orthorhombic calcium magnesium tungsten nitride Ca2MgWN4 in Pmn2_1
functional: PET-MAD-S 1.6 (machine-learned potential)
cell volume per atom: 15.4 A^3/atom

Cs2KInBr4 in I4/mmm
functional: r2SCAN
cell volume per atom: 43.2 A^3/atom

orthorhombic As4Ga3In2Sb in Imm2
functional: r2SCAN
cell volume per atom: 26.2 A^3/atom

monoclinic BrCl3H8La4 in Pm
functional: rev-vdW-DF2
cell volume per atom: 17.5 A^3/atom

orthorhombic Hf-Zr-Ti-Al compound HfZr3Ti4Al6 in Imm2
functional: MACE-MPA-0 (machine-learned potential)
cell volume per atom: 18.1 A^3/atom

ZnGa2Po4 in I-42m
functional: PBEsol
cell volume per atom: 32.2 A^3/atom

monoclinic MgSeSiTe3Tl2 in Cm
functional: r2SCAN
cell volume per atom: 31.4 A^3/atom

rhombohedral barium silver fluoride BaAgF6 in R-3m
functional: r2SCAN
cell volume per atom: 14.7 A^3/atom

rhombohedral Mg-Hf-Pt compound Mg2Hf2Pt3 in R-3m
functional: MACE-MPA-0 (machine-learned potential)
cell volume per atom: 19.2 A^3/atom

orthorhombic strontium tantalum nitride Sr3TaN3 in Cmcm
functional: PET-MAD-S 1.6+D3(BJ) (machine-learned potential)
cell volume per atom: 19.5 A^3/atom

BeZnGe2As4 in I-4
functional: PBEsol
cell volume per atom: 20.9 A^3/atom

Co6Ni5 in P-1
functional: MACE-MPA-0 (machine-learned potential)
cell volume per atom: 11.0 A^3/atom

ScRh6Ga5 in Cmmm
functional: r2SCAN+SOC
cell volume per atom: 13.9 A^3/atom

monoclinic lanthanum aluminum tantalum oxide LaAlTa2O8 in P2
functional: SevenNet-l3i5+D3(BJ) (machine-learned potential)
cell volume per atom: 12.2 A^3/atom

orthorhombic barium indium arsenide BaInAs in Pnma
functional: r2SCAN
cell volume per atom: 32.2 A^3/atom

orthorhombic Al5AsN2Sb2 in Imm2
functional: PBEsol
cell volume per atom: 17.1 A^3/atom

V4WSn in Cmmm
functional: PET-MAD-S 1.6 (machine-learned potential)
cell volume per atom: 15.0 A^3/atom

tetragonal indium sulfide InS in I4/mcm
functional: HSE06
cell volume per atom: 25.9 A^3/atom
lab value: InS (Pnnm): volume 23.29 Å³/atom (diffraction)

In2AlAs2Sb in I-4m2
functional: PBEsol
cell volume per atom: 28.2 A^3/atom

tetragonal Hf-Ru-Ir compound Hf3Ru2Ir in P4/mmm
functional: r2SCAN
cell volume per atom: 17.0 A^3/atom

monoclinic BiClSe in P2_1/m
functional: LDA
cell volume per atom: 27.8 A^3/atom

hexagonal Ni-Co-Pt compound Ni6CoPt in P-6m2
functional: PBEsol
cell volume per atom: 11.1 A^3/atom

ScPtAl in Pnma
functional: PBEsol
cell volume per atom: 17.2 A^3/atom

triclinic HfN4NbVZr in P1
functional: r2SCAN
cell volume per atom: 11.0 A^3/atom

tetragonal GeRuSi in P4/nmm
functional: BLYP
cell volume per atom: 16.7 A^3/atom

tetragonal Rh-Pd-Zn-Ga compound RhPdZnGa in P4mm
functional: r2SCAN+rVV10
cell volume per atom: 13.6 A^3/atom

cubic lanthanum chromium fluoride LaCrF6 in Fm-3m
functional: PBEsol
cell volume per atom: 18.7 A^3/atom

monoclinic strontium tungsten fluoride SrWF6 in C2
functional: PBEsol
cell volume per atom: 17.1 A^3/atom

orthorhombic N8Si3Sn3 in Imm2
functional: PBEsol
cell volume per atom: 10.7 A^3/atom

CaNiIn4 in Cmcm
functional: r2SCAN
cell volume per atom: 22.4 A^3/atom
lab value: volume 22.13 Å³/atom (diffraction)

Li2NiCu9 in P-3m1
functional: HSE06
cell volume per atom: 11.9 A^3/atom

SrMgZn2Ga2 in C2/m
functional: r2SCAN
cell volume per atom: 20.6 A^3/atom